Computed values

compound, space group, system, method, result, measured
SiH3I, Cmc2_1, under 4 GPa, r2SCAN+D3(BJ), computed min. direct gap 4.308 eV, -
Rh2SrP2, P3_221, -, HSE06, computed min. direct gap 0.616 eV, -
Ga2Na6As3P, Cm, lattice parameters set to Na6Al2As3P values, LDA, computed min. direct gap 0.941 eV, -
SnSe2O6, P2_1/c, "biaxial ε_∥ = +2.4%, (100) plane", HSE06, computed min. direct gap 5.161 eV; ΔE vs. the undeformed cell 2.174 meV per atom; half-trace of the in-plane stress tensor (compression negative) 0.927 GPa, -
ordered CdS0.75Se0.25, Cm, -, HSE06, computed min. direct gap 1.948 eV, -
Zr2BiNaO6, Imm2, -, HSE06, computed min. direct gap 4.608 eV, -
CdP2, Pna21, -1.5% uniaxial strain along [010], evGW0@r2SCAN, computed min. direct gap 2.555 eV, "unstrained CdP2 (P43212): band gap 2.02 eV (single crystal, 293 K)"
SOCl2, P21/m, -, LDA, computed min. direct gap 3.435 eV, -
SnCdLi2Se2Te2, C2, lattice parameters set to Li2CdGeSe2Te2 values, r2SCAN, computed min. direct gap 1.522 eV, -
Na2KPOS3, Cm, -, HSE06, computed min. direct gap 4.407 eV; hole eff. mass (directional harmonic avg.) 1.258 m_0; Hill shear modulus 11.70 GPa; E_VRH 30.24 GPa; Voigt-Reuss-Hill Poisson ratio ν_VRH 0.292; longitudinal acoustic velocity (polycrystalline average) 4.340 km/s, -
ordered Mg0.75Zn0.25O, R-3m, "+1.6% strain along the [1-100] axis, no transverse cell relaxation", AM05, computed min. direct gap 3.296 eV, -
TiPbO3, P2_1/m, -, LC-ωPBE, computed min. direct gap 9.137 eV, -
GaS, C2/m, -, LDA, computed min. direct gap 1.613 eV, "GaS (hexagonal layered, P63/mmc): smallest direct gap 3.1 eV"
Zn3Hg2SSe4, R3m, -, GW (G0W0@r2SCAN), computed min. direct gap 0.724 eV, -
Zr3S2Se4, P-3m1, -, LAK, computed min. direct gap 1.109 eV, -
Cd4SnSe5, I-4, "biaxial ε_∥ = +2%, (001) plane", B3LYP, computed min. direct gap 2.480 eV, -
Al4SiGe3P4, Cm, "under biaxial strain of +2% in the (001) plane, other dimensions fixed", r2SCAN, computed min. direct gap 0.853 eV, -
cadmium thiogallate (Ga2CdS4), -, -, HSE06, computed min. direct gap 3.350 eV, "smallest direct gap 3.25 eV (thiogallate, 300 K, forbidden transition, optical)"
Pb4Se3Te, Pmmm, -, r2SCAN, computed min. direct gap 0.502 eV, -
CsAsS2, Cm, -, HSE06, computed min. direct gap 2.105 eV, -
ScBiO2S, P4mm, -, DD-RSH-CAM, computed min. direct gap 3.756 eV, -
Zn2SiO4 phase II, -, under 6 GPa, r2SCAN+D3(BJ)-ATM, computed min. direct gap 3.666 eV, "Zn2SiO4 (willemite, R-3) at ambient pressure: band gap 5.4 eV"
Ti3N4, C2/m, -, HSE06, computed min. direct gap 1.292 eV, -
ordered Ge0.25Si0.75, P-6m2, "under biaxial strain of -3% in the (0001) plane, other dimensions fixed", r2SCAN, computed min. direct gap 1.535 eV, -